In experiments on unstrained MgSiO3 (enstatite, Pbca), the band gap is 8.8 eV (300 K, normal-incidence specular reflectance). We ran DFT (PBEsol) on MgSiO3 (C2/m) (-1.5% biaxial strain in the (100) plane) and found that its calculated lowest direct band-gap energy E_dir is 5.211 eV.

When 2H-WSe2 (P63/mmc) (+0.8% uniaxial strain along [1-100]) is calculated with GFN1-xTB (tight binding), the strain-induced change in total energy is 0.662 meV/atom and the uniaxial stress (+ tensile, − compressive) is 1.389 GPa.

We ran DFT (PBEsol) on trigonal Al2Re (P-3m1) and found that its frequency of the lowest Γ-point optical mode (negative values denote imaginary frequencies) is 109.3 1/cm.

When trigonal ordered Cd0.5Zn0.5Te (P3m1) is calculated with DFT (PBE), the V/N is 32.6 Å^3/atom.

Experimentally, unstrained La2Sb (I4/mmm) has a = 4.629, c = 18.098 Å (diffraction) and a density of 6.87 g/cm³ (298 K, X-ray density). We ran DFT (PBE) on tetragonal La2Sb (I4/mmm) (under biaxial strain of -2% in the (001) plane) and found that its unit-cell parameter a is 4.560 Å, its lattice constant c is 18.46 Å, its ρ_calc is 6.913 g cm⁻³, its mean nearest-neighbour (NN) spacing is 3.290 Å, its shortest bond length from Sb to its first coordination sphere is 3.323 Å and its longest Sb–X distance (X = first-shell neighbor) is 3.410 Å.

When monoclinic Mg2SnGeO4 (Cm) (-2% [100] uniaxial strain) is calculated with rev-vdW-DF2 (remark: doubtful), the harmonic average of the effective mass of holes over crystal directions is 0.662 m₀.

We ran DFT (PBEsol) on CoPtPdZn (Pmm2) (+2% biaxial strain in the (100) plane, other dimensions held) and found that its net spin moment is 0.59 μB/atom.

When tetragonal Pt5InP (P4/mmm) is calculated with LAK, the average DOS within approximately ±0.2 eV of the Fermi level is 0.184 states/eV per atom.